First-principles data

AgSb in P-6m2
functional: PET-MAD-S 1.6 (machine-learned potential)
volume: 22.9 Å³/atom

hafnium zirconium carbide (HfZrC) in R3m, using the HfTiC cell parameters
functional: r²SCAN
density of states within about 0.2 eV of the Fermi level: 0.381 states/eV per atom
mean Fermi velocity: 4.883 10⁵ m/s

TaNbC2 in P4/mmm
functional: r²SCAN
density of states within about 0.2 eV of the Fermi level: 0.326 states/eV per atom
mean Fermi velocity: 8.982 10⁵ m/s
Drude plasma energy (mean over directions): 7.888 eV
Drude plasma energy (in the basal plane): 7.842 eV
Drude plasma energy (along c): 7.979 eV
resistivity times mean free path, ρλ (mean over directions): 7.243 10⁻¹⁶ Ω m²

Ti-Ta-Cu compound TiTaCu2 in Pmmm
functional: revPBE
formation energy: 0.04 eV/atom

IrSn2 in Fm-3m
functional: GGA-PBEsol
remark: without LO-TO splitting
highest zone-center phonon: 152 cm-1

plumbous chloride (PbCl2) in Fm-3m
functional: PET-OMAD-S (machine-learned potential)
volume: 27.7 Å³/atom
experiment: PbCl2 (Pnma): volume = 25.91 Å³/atom (diffraction)

titanium niobium hydride (TiNb3H8) in Pm-3m
functional: GGA-PBEsol
volume: 7.5 Å³/atom

SrMg2N2 in P-3m1, +1.6% uniaxial strain along [11-20]
functional: GGA-PBEsol
lattice constant a: 3.612 Å
lattice constant c: 6.304 Å
density: 3.793 g/cm³
mean distance to the nearest neighbour: 2.269 Å
shortest distance from Mg to its first shell of neighbours: 2.159 Å
longest distance from Mg to its first shell of neighbours: 2.227 Å
experiment: unstrained SrMg2N2 (P-3m1): a = 3.622, c = 6.359 Å

alpha-elemental gallium
functional: GGA-PBEsol
bulk modulus: 61 GPa
experiment: bulk modulus = 56.9 GPa (300 K)

AlGaP2 in P-4m2
functional: GFN1-xTB (tight binding)
volume: 21.9 Å³/atom

AgGa in P-6m2
functional: r²SCAN
remark: doubtful
density of states within about 0.2 eV of the Fermi level: 0.238 states/eV per atom

niobium molybdenum germanide (NbMoGe4) in P4/mmm
functional: WC
density of states within about 0.2 eV of the Fermi level: 0.323 states/eV per atom

potassium zinc antimonide (KZnSb) in P-6m2, (0001) biaxial strain, ε = +3%
functional: GGA-PBEsol
volume: 32.4 Å³/atom
experiment: unstrained KZnSb (P63/mmc): volume = 31.24 Å³/atom (diffraction)

geikielite (magnesium titanium trioxide) in R-3
functional: mBJ
calculated band gap: 4.62 eV
experiment: band gap = 3.7 eV (geikielite)

AlB2-type zirconium boride
functional: MACE-MPA-0 (machine-learned potential)
formation energy: -1.00 eV/atom
experiment: formation enthalpy = -323 kJ/mol, or -1.116 eV/atom (298 K, oxygen bomb calorimetry)

Lu-Al compound LuAl2 in Fd-3m, using the YAl2 cell parameters
functional: PBE+SOC
density of states within about 0.2 eV of the Fermi level: 0.588 states/eV per atom

zinc-blende GaAs in F-43m, -0.5% uniaxial strain along [110]
functional: GW (G0W0@PBEsol)
calculated smallest direct gap: 1.300 eV
experiment: unstrained GaAs (sphalerite, F-43m): band gap = 1.42 eV (298 K)

cubic ReO3 in Pm-3m, at 5 GPa
functional: MACE-MPA-0 (machine-learned potential)
remark: without LO-TO splitting
highest zone-center phonon: 745 cm-1

calcite (calcium carbonate)
functional: GGA-PBEsol
hole mass (harmonic mean over directions): 2.452 m_e

CdZnS2 in P-4m2, at 2 GPa
functional: LDA
electron effective mass: 0.14 m_e

lutetium nickel carbide (LuNiC2) in Amm2
functional: r²SCAN
density of states within about 0.2 eV of the Fermi level: 0.231 states/eV per atom
mean Fermi velocity: 4.437 10⁵ m/s
Drude plasma energy (mean over directions): 3.409 eV
resistivity times mean free path, ρλ (mean over directions): 20.87 10⁻¹⁶ Ω m²

half-Heusler LuPdSb in F-43m
functional: GGA-PBEsol
bulk modulus: 104 GPa

zinc blende GeSi, (001) biaxial strain, ε = -1%
functional: GFN1-xTB (tight binding)
volume: 22.9 Å³/atom

barium aluminum silicide (BaAl2Si2) in I4/mmm
functional: LDA
density of states within about 0.2 eV of the Fermi level: 0.255 states/eV per atom